Calculated properties

SrSi<sub>2</sub> in P6/mmm by r2SCAN -> formation enthalpy -0.36 eV per atom; vs experiment: SrSi2 (I41/amd): formation enthalpy = -120.9 kJ/mol (298 K, Knudsen effusion mass spectrometry and weight loss)